Within LDA, CO2 in P42/mnm (at 2 GPa) (remark: without LO-TO splitting) is found to have a highest optical phonon frequency at Γ of 2388 cm^-1. Experimentally, CO2 (alpha-CO2 (cubic), Pa-3) has a highest zone-centre phonon of 2344 cm⁻¹ (film, 65 K, infrared transmission spectroscopy).